Computed values

SnInAgSe4 (Imma) by r2SCAN+rVV10 -> mean atomic volume 25.7 Å³/atom
Al2Ca3O6 (I4/mmm) by r2SCAN meta-GGA -> mean atomic volume 11.5 Å³/atom; vs experiment: Al2Ca3O6 (Pm-3m): volume = 13.43 Å³/atom (diffraction)
GaInCu2Te2Se2 (C2) by r2SCAN+rVV10 -> mean atomic volume 25.6 Å³/atom
double perovskite WMgGdNaO6 by r2SCAN meta-GGA -> mean atomic volume 11.6 Å³/atom
CoNa5O2S (P4/mmm) by r2SCAN meta-GGA -> mean atomic volume 18.4 Å³/atom; vs experiment: volume = 18.92 Å³/atom (diffraction)
ZnCu2SiSe2S2 (Fmm2) by r2SCAN meta-GGA -> mean atomic volume 19.4 Å³/atom
BaInO3 (Pm-3m) by r2SCAN meta-GGA -> mean atomic volume 15.1 Å³/atom
ScCuSe2 (C2/m) by r2SCAN meta-GGA -> mean atomic volume 20.8 Å³/atom
ZnGa4As4S (R3m) by r2SCAN meta-GGA -> mean atomic volume 22.2 Å³/atom
Ti5CN4 (R-3m) by r2SCAN meta-GGA -> mean atomic volume 9.6 Å³/atom
HfGa2F6 (P42/mnm) by r2SCAN+rVV10 -> mean atomic volume 18.2 Å³/atom
ZrSi2O6 (C2/c) by r2SCAN meta-GGA -> mean atomic volume 12.8 Å³/atom
RhHgF6 (R-3) by r2SCAN meta-GGA -> mean atomic volume 14.0 Å³/atom
Ca3IrO6 (P21/c) by r2SCAN meta-GGA -> mean atomic volume 12.8 Å³/atom
NbVS5 (P21/m) by r2SCAN+rVV10 -> mean atomic volume 18.9 Å³/atom
Fe4YBaO7 (C2) by r2SCAN+U -> mean atomic volume 13.8 Å³/atom